lead(II,IV) oxide (Pb$_{3}$O$_{4}$) in Pbam, #55, (100) biaxial strain, ε = -1.5%; PBEsol; volume per atom: 16.2 Å³ per atom [experiment: unstrained Pb3O4 (P42/mbc): volume 18.20 Å³/atom (293 K, diffraction)]
La$_{2}$YTl$_{3}$S$_{3}$TeSe$_{2}$ in P1, #1; HSE06; volume per atom: 30.9 Å³ per atom
ordered In$_{0.4}$Ga$_{0.2}$Al$_{0.4}$P in I$\bar{4}$m2, #119; PET-MAD-S 1.6 (machine-learned potential); volume per atom: 22.4 Å³ per atom
ZrTi$_{2}$Mo in P4/mmm, #123; EAM (force field) (remark: doubtful: it relaxed to a cell whose proportions differ from the given one's by over 8%; without LO-TO splitting); highest Γ-point phonon frequency: 246 1/cm
ordered Ge$_{0.5}$Si$_{0.5}$O$_{2}$ in Cmmm, #65, (010) biaxial strain, ε = -0.8%; PBEsol; volume per atom: 8.5 Å³ per atom
ScAu$_{2}$Ga in Fm$\bar{3}$m, #225; HSE06 (remark: doubtful: it includes the strain energy of another functional's geometry); formation energy from the elements: -0.65 eV atom⁻¹
Y$_{3}$GeTeSe in C2, #5; r2SCAN; volume per atom: 26.4 Å³ per atom
InAl7N5As3 in Pm; PBEsol; compression modulus: 111 GPa
rubidium potassium silver antimonide RbK2Ag3Sb2 in R-3m, No. 166; r2SCAN; lowest Γ-point phonon frequency excluding acoustic modes (imaginary reported as negative): 50.94 1/cm; mean electronic dielectric constant ε$_{∞}$: 7.538; long-wavelength index of refraction (isotropic average): 2.745
Mg2ZrAu4Ge in P4/mmm; rVV10; volume per atom: 19.4 Å³ per atom
ordered VCoSi$_{0.25}$Ge$_{0.75}$ in P$\bar{4}$3m, #215; B3PW91 (remark: doubtful: it includes the strain energy of another functional's geometry); enthalpy of mixing ΔH$_{mix}$ from the F$\bar{4}$3m end members VCoGe and VCoSi: 0.899 meV/atom
Ta5Nb2 in R-3m; HSE06; formation energy from the elements: -0.01 eV atom⁻¹
Ru2GaAl in P4/mmm; r2SCAN; phonon resistivity ρ$_{ph}$ perpendicular to c at T = 300 K: 8.621 μΩ cm; 300 K lattice-scattering resistivity along c: 8.813 μΩ cm; e-ph coupling constant: 0.391; electron mean free path (EMFP) at 300 K: 7.412 nm
ordered Ba$_{0.25}$Sr$_{0.5}$Ca$_{0.25}$O in P4/mmm, #123; rigid-ion Morse (force field); volume per atom: 17.2 Å³ per atom
PbCdSe2 in R-3m, -1% uniaxial strain along [0001]; GW (G0W0 from r2SCAN); theoretical energy band gap: 0.96 eV
ordered HgPbTe$_{1.5}$Se$_{0.5}$ in Fmm2, #42; r2SCAN; average distance between Te and its 4 nearest neighbours: 3.002 Å